DFT results

- AuBa₂As [Fm3̄m, cubic]: r²SCAN (remark: without LO-TO splitting) highest Γ-point phonon frequency 102 cm^-1
- PbCd₂S₂Te [I4̄m2, tetragonal], keeping the Cd₂HgS₂Te lattice: r²SCAN (remark: without LO-TO splitting) highest Γ-point phonon frequency 275 cm^-1
- SnMgO₃ [P2₁/m, monoclinic]: r²SCAN+D3(BJ) (remark: without LO-TO splitting) highest Γ-point phonon frequency 768 cm^-1
- Pb2TiNbO6 [P4/mmm]: r²SCAN (remark: without LO-TO splitting) highest Γ-point phonon frequency 617 cm^-1
- InGa2Al3As4Sb2 [Cm]: PET-OMAD-S (machine-learned potential) (remark: without LO-TO splitting) highest Γ-point phonon frequency 345 cm^-1
- CdAuCuGeTe₄ [I4̄, tetragonal]: PET-OMAD-S (machine-learned potential) (remark: without LO-TO splitting) highest Γ-point phonon frequency 210 cm^-1
- InB3P2Sb2 [P3m1]: PBEsol (remark: without LO-TO splitting) highest Γ-point phonon frequency 693 cm^-1
- wurtzite InN, uniaxial [112̄0] strain of -2.4%: PET-MAD-S 1.6 (machine-learned potential) (remark: without LO-TO splitting) highest Γ-point phonon frequency 578 cm^-1; vs experiment: InN (F-43m): highest zone-centre phonon 457 cm⁻¹ (film, Raman scattering)
- laitakarite (Bi₄Se₃), uniaxial [11̄00] strain of -3%: MACE-MPA-0+D3(BJ) (machine-learned potential) (remark: without LO-TO splitting) highest Γ-point phonon frequency 161 cm^-1
- Rb3TaO8 [I-42m]: PBEsol (remark: without LO-TO splitting) highest Γ-point phonon frequency 903 cm^-1; vs experiment: highest zone-centre phonon 831 cm⁻¹ (powder, room-temperature Raman)
- SnNiCdSe₄ [I4̄, tetragonal]: MACE-MPA-0 (machine-learned potential) (remark: not the ground state; without LO-TO splitting) highest Γ-point phonon frequency 214 cm^-1
- NiAu [Pm3̄m, cubic]: LDA (remark: without LO-TO splitting) highest Γ-point phonon frequency 216 cm^-1